Computed values

C4N6 in Cmce by vdW-DF3-opt1 => atomic volume 13 A^3/atom; vs expt.: volume 14.21 Å³/atom (150 K, diffraction)